First-principles data

Compound & Symmetry & Case & Theory & Remark & Result & experiment \\
\hline
M'-LuTaO4 & P2/c & - & B3PW91 & - & calculated band gap 5.95 eV & - \\
Ag$_2$Cd$_2$In$_2$TeSe$_5$ & No. 1 & - & HSE06 & doubtful & hole mass (harmonic mean over directions) 0.245 m_e & - \\
Zr$_3$Te$_5$Se & No. 146 & - & rVV10 & - & volume 30.6 Å³ per atom & - \\
InGa2AlAs4 & Pmm2 & - & PBEsol & without LO-TO splitting & highest zone-center phonon 364 cm⁻¹ & - \\
CS$_2$ & No. 15 & - & rVV10 & without LO-TO splitting & highest zone-center phonon 1472 cm⁻¹ & CS2 (Cmce): highest zone-centre phonon 1530 cm⁻¹ (ATR infrared) \\
Ta$_2$Mo$_3$Ni & No. 166 & - & HSE06 & - & volume 15.7 Å³ per atom & - \\
CaPdO3 & R-3 & - & PET-OMat-S (machine-learned potential) & - & bulk modulus 127 GPa & - \\
B$_3$As$_2$Sb & No. 119 & biaxially strained by -1% in the (001) plane & WC & - & calculated band gap 0.71 eV & - \\
Pd$_8$Al & No. 139 & - & PBEsol & - & bulk modulus 200 GPa & - \\
Hg3Cd5S8 & R3m & - & r2SCAN & - & formation energy -0.60 eV per atom & - \\
Ag$_3$SeF & No. 146 & fixed Ag$_3$SF cell & r2SCAN+D3(BJ) & doubtful & mean electronic relative permittivity 7.757; long-wavelength refractive index (mean over directions) 2.785 & - \\
ZrHf$_2$Ru$_3$ & No. 123 & - & r2SCAN+SOC & - & volume 17.0 Å³ per atom & - \\
Ag$_2$ZnSiSe$_2$S$_2$ & No. 7 & - & r2SCAN & - & mean distance from S to its 4 nearest neighbours 2.396 Å; mean distance from Se to its 4 nearest neighbours 2.524 Å & - \\
InGaAl3P5 & Imm2 & +1% biaxial strain in the (001) plane, other dimensions held & MACE-MPA-0+D3(BJ) (machine-learned potential) & - & energy relative to the unstrained cell 2.621 meV/atom; mean in-plane stress, positive in tension 1.942 GPa & - \\
LiScTe$_2$ & No. 166 & - & LDA & - & lowest optical phonon at the zone centre (negative if imaginary) 96.99 cm⁻¹ & - \\
Mg2SiTe3Se & Cm & - & r2SCAN & - & volume 32.7 Å³ per atom & - \\
GaBP$_2$ & No. 160 & biaxially strained by +2% in the (0001) plane & LDA & - & volume 16.1 Å³ per atom & - \\
Al$_2$PAs & No. 160 & - & r2SCAN & - & electron effective mass 0.32 electron masses & - \\
CrGe & P213 & - & MACE-MPA-0 (machine-learned potential) & - & volume 13.8 Å³ per atom & - \\
SrTa2O6 & P-31m & on the lattice of BaTa2O6 & HSE06+BSE & - & binding energy of the lowest direct exciton 1.184 eV; energy of the lowest bright exciton 4.348 eV; refractive index at 589 nm with excitons 2.137 & - \\
WCo$_2$B$_4$ & No. 71 & - & LDA & - & density of states within about 0.2 eV of the Fermi level 0.237 states/eV per atom & - \\
CaPd2Zn2 & I4/mmm & - & r2SCAN & - & formation energy -0.56 eV per atom & - \\
AgMg$_2$AlSe$_4$ & No. 121 & - & r2SCAN & - & hole mass (harmonic mean over directions) 1.620 m_e & - \\
Hg4Zn4Se5S3 & P1 & - & r2SCAN & - & density 6.566 g/cm³; mean distance to the nearest neighbour 2.429 Å; lattice constant a 6.721 Å; lattice constant b 7.119 Å; lattice constant c 8.219 Å; mean distance from S to its 4 nearest neighbours 2.458 Å & - \\